Formula & Symmetry & Case & Theory & Remark & Result & experiment \\
\hline
Cs$_{2}$Ag$_{2}$ZrS$_{3}$Se & P1 & - & HSE & - & calculated maximum bandgap in the neighbourhood of the Fermi energy 2.988 eV; calculated E$_{LUMO}$ − E$_{HOMO}$ 2.988 eV & - \\
GeSi$_{5}$ & Pmm2 & B incorporated on the Si sublattice (BSi) (site 1 of 7), 1 in 40 & HSE & - & calculated maximum bandgap in the neighbourhood of the Fermi energy 0.895 eV; calculated E$_{LUMO}$ − E$_{HOMO}$ 0.000 eV & - \\
BeCu$_{2}$GeTe$_{4}$ & I$\bar{4}$ & neutral F interstitial (F$_{\mathrm{i}}$), 40-atom cell & HSE & - & calculated maximum bandgap in the neighbourhood of the Fermi energy 0.640 eV; calculated E$_{LUMO}$ − E$_{HOMO}$ 0.000 eV & - \\
ZrSiC$_{2}$ & P3m1 & neutral C vacancy defect (VC) (4-fold site), 36-atom cell & DD-r2SCANH & doubtful: the moment doesn't fit the electron count, so bands are partly filled on this k-mesh & calculated maximum bandgap in the neighbourhood of the Fermi energy 0.435 eV; calculated E$_{LUMO}$ − E$_{HOMO}$ 0.000 eV; total magnetization of the cell 0.999 Bohr magnetons; maximum atom-resolved spin moment 0.103 Bohr magnetons & - \\
SrCa$_{2}$TeO$_{6}$ & R$\bar{3}$ & - & DD-RSH-CAM & - & calculated maximum bandgap in the neighbourhood of the Fermi energy 7.240 eV; calculated E$_{LUMO}$ − E$_{HOMO}$ 7.240 eV & - \\
Y2Ni2O7 & Fd-3m & neutral O interstitial, 44-atom cell & GGA-PBEsol & - & calculated maximum bandgap in the neighbourhood of the Fermi energy 0.312 eV; calculated E$_{LUMO}$ − E$_{HOMO}$ 0.312 eV & - \\
MnBiVO$_{5}$ & P1 & Hf incorporated on the vanadium sublattice (Hf$_{\mathrm{V}}$), 1 in 4 & DD-PBE0 & - & calculated maximum bandgap in the neighbourhood of the Fermi energy 2.545 eV; calculated E$_{LUMO}$ − E$_{HOMO}$ 2.545 eV; total magnetization of the cell 1 Bohr magnetons; maximum atom-resolved spin moment 4.344 Bohr magnetons & undoped MnBiVO5 (P-1): band gap 1.8 eV (powder, diffuse reflectance) \\
enargite-type copper(I) tetrathiophosphate & - & - & PBEsol+U & - & calculated maximum bandgap in the neighbourhood of the Fermi energy 1.539 eV; calculated E$_{LUMO}$ − E$_{HOMO}$ 1.539 eV & - \\